DFT results

Within DFT (r2SCAN), Al4As3P (Cm, no. 8) is found to have a volume of 22.2 Å³ per atom.
GeO2Sn (P4/nmm, no. 129) was studied in rVV10, where its volume equals 16.9 Å³ per atom.
Within DFT (PBEsol), stannite copper cadmium tin sulphide (-2.4% biaxial strain in the (001) plane) is found to have a volume of 20.4 Å³ per atom.
Within DFT (PBE), CaF2-type platinum dialuminide (-2% biaxial strain in the (001) plane) is found to have a volume of 17.3 Å³ per atom. Experiment gives unstrained PtAl2 (Fm-3m) a volume of 17.20 Å³/atom (diffraction).
S6Se4W5 (Cm, no. 8) was studied in PBE+D3(BJ), where its volume equals 18.4 Å³ per atom.
Within MACE-MPA-0 (machine-learned potential), CoNiGe2 (cobalt nickel germanide) (Pmc21, no. 26) (+0.5% uniaxial strain along [010]) is found to have a volume of 13.5 Å³ per atom.
Within DFT (LDA), ZnAuAlO4 (R3m) is found to have a volume of 11.0 Å³ per atom.
Within DFT (PBEsol), SrZrSb2 (strontium zirconium antimonide) (R-3m, no. 166) is found to have a volume of 29.0 Å³ per atom.
Mg2CdZnO4 (magnesium cadmium zinc oxide) (P4/mmm, no. 123) was studied in DFT (PBEsol), where its volume equals 10.6 Å³ per atom.
Hf3CrCo5Ni3 (R3m) was studied in DFT (PBE), where its volume equals 13.2 Å³ per atom.
Within DFT (PBEsol), RuFe3Pb4 (R3) is found to have a volume of 18.8 Å³ per atom.
SnAl2 (Pnnm) was studied in PET-OMAD-S (machine-learned potential) (remark: doubtful: it relaxed to a cell whose proportions differ from the given one's by over 8%), where its volume equals 23.2 Å³ per atom.
Within PET-MAD-S 1.6 (machine-learned potential), intermetallic Ag3Cu3Bi2 (Pmm2, no. 25) (+1.5% biaxial strain in the (001) plane) is found to have a volume of 18.6 Å³ per atom.
simple cubic elemental silicon was studied in DFT (PBE), where its volume equals 16.2 Å³ per atom. Experimentally, Si (Fd-3m) has a volume of 20.02 Å³/atom (298 K, diffraction).
Within rev-vdW-DF2, CGePbSi (P3m1, no. 156) (at 1.5 GPa) is found to have a volume of 19.9 Å³ per atom.
willemite-II trisilicon tetranitride (I-43d, no. 220) was studied in PET-OMAD-S+D3(BJ) (machine-learned potential), where its volume equals 9.5 Å³ per atom. Experiment gives Si3N4 (P63/m) a volume of 10.39 Å³/atom (150 K, diffraction).
stannic sulfide (Fd-3m, no. 227) (+1% biaxial strain in the (001) plane) was studied in CHGNet 0.3.0 (machine-learned potential), where its volume equals 25.0 Å³ per atom.
Within GFN1-xTB (tight binding), B1 vanadium(IV) carbide (at 20 GPa) is found to have a volume of 8.1 Å³ per atom. Experiment gives VC (Fm-3m) at ambient pressure a volume of 9.14 Å³/atom (diffraction).
Within DFT (PBE), InAl2P3 (Pmm2) (-1.2% biaxial strain in the (010) plane) is found to have a volume of 22.2 Å³ per atom.
Within DFT (r2SCAN), fcc Ir (Fm-3m) is found to have a volume of 14.3 Å³ per atom. In experiments on Ir (Fm-3m), the volume is 14.15 Å³/atom (diffraction).
Within DFT (LDA), Ba3Sn2As4 (P21/c) (+2.4% uniaxial strain along [001]) is found to have a volume of 31.8 Å³ per atom. Experiment gives unstrained Ba3Sn2As4 (P21/c) a volume of 32.65 Å³/atom (diffraction).
Within DFT (PBEsol), Al3As2Sb (P3m1) is found to have a volume of 24.9 Å³ per atom.
Within SevenNet-0 (machine-learned potential), Sn2BiTaO6 (tin bismuth tantalum oxide) (R-3, no. 148) is found to have a volume of 15.3 Å³ per atom.
Sr2MgReO6 (Fm-3m) was studied in DFT (r2SCAN), where its volume equals 12.2 Å³ per atom. In the lab, Sr2MgReO6 (I4/mmm) shows a volume of 12.30 Å³/atom (diffraction).